DFT results

InSb-IV [Cmcm], +1.2% uniaxial strain along [100] by DFT-HSE06 → density of states within about 0.4 eV of the Fermi level 0.304 states/eV per atom
BeZnTe2 [R3m], +1.2% isotropic strain within the (0001) plane by DFT-PBEsol → volume 25.4 Å³ per atom
ordered CdS0.4Se0.2Te0.4 [R3m] by optB86b-vdW (remark: doubtful: it includes the strain energy of another functional's geometry) → formation energy -0.50 eV per atom
BeZnTeSe [P1] by MACE-MPA-0 (machine-learned potential) → volume 23.3 Å³ per atom
Nb3Mo [Immm] by DFT-r2SCAN → density of states within about 0.2 eV of the Fermi level 0.944 states/eV per atom, mean Fermi velocity 4.813 10⁵ m/s
LiBSiS4 [I-4] by SevenNet-l3i5 (machine-learned potential) → volume 18.6 Å³ per atom
akimotoite (MgSiO3) [R-3] by DFT-r2SCAN → volume 8.7 Å³ per atom; vs lab value: volume = 8.75 Å³/atom (diffraction)
ordered Ge0.5Si4.5C [Pmm2] by GFN1-xTB (tight binding) → lowest optical phonon at the zone centre (negative if imaginary) 80.70 cm⁻¹